Simulation summary

Calculations on B6 Pr1 (Pm-3m) with PBE+D3 yield a V/N of 10.0 Å^3/atom. As measured, it has a volume of 10.00 Å³/atom (diffraction).
With HSE06, we obtain for heazlewoodite (Ni₃S₂) a V/N of 13.1 Å^3/atom. As measured, it has a volume of 13.50 Å³/atom (diffraction).